[HSE06@PBE] Al2GaInO6 [Cm], (001) in-plane biaxial strain of +0.5%: calculated smallest direct gap = 4.447 eV
[GW (G0W0@PBE)] Al2In2S3Se [Pm], (010) in-plane biaxial strain of -0.75%: calculated smallest direct gap = 2.472 eV
[PBE] NaAgClI [R3m], at 2 GPa: volume = 26 Å³ per atom
[GFN1-xTB (tight binding)] BP (boron phosphide) [P-6m2], (0001) in-plane biaxial strain of +1%: volume = 16 Å³ per atom [measured: unstrained BP (F-43m): volume 11.77 Å³/atom (diffraction)]